Simulation summary

PET-OMAD-S (machine-learned potential) gives BiSnCu (#216) (at 1.5 GPa) (remark: without LO-TO splitting) a top zone-centre optical mode of 114 1/cm.
r²SCAN predicts that monoclinic Cu2SiS3 (+3.6% uniaxial strain along [001]) has a calculated VBM–CBM gap of 1.29 eV. Measurements on unstrained Cu2SiS3 (Cc) find a band gap of 2.56 eV (powder).
vdW-DF gives Ca4Li2PNSe2 (#139) a conduction-band effective mass of 0.25 mₑ.
optB86b-vdW gives SnCo4Ag (#216) a formation energy of 0.21 eV/atom.
r²SCAN gives Rb2SrOsO6 (Fm-3m) a calculated VBM–CBM gap of 1.21 eV.
HSE gives Hf2Si (I4/mcm) a formation energy of -0.81 eV/atom. Measurements on Hf2Si (I4/mcm) find a formation enthalpy of -190 kJ/mol (298 K).
GGA-PBEsol predicts that CdMg2SeTe2 (C222) has a frequency of the lowest Γ-point optical mode (negative values denote imaginary frequencies) of 13.24 1/cm.
GFN1-xTB (tight binding) gives GaInN2 (#156) (-1% uniaxial strain along [0001]) (remark: without LO-TO splitting) a top zone-centre optical mode of 472 1/cm.
GAM predicts that ScFe2CrN (#123) has a formation energy of 0.20 eV/atom.
MACE-MPA-0 (machine-learned potential) predicts that ZnPtIrMg (#216) has a frequency of the lowest Γ-point optical mode (negative values denote imaginary frequencies) of 127.4 1/cm.
LDA gives BiIn4Sb3 (#215) (+2.4% uniaxial strain along [001]) a V/N of 34.7 Å3/atom.
GGA-PBEsol gives NiMnCo4Fe6 (#12) (remark: without LO-TO splitting) a top zone-centre optical mode of 317 1/cm.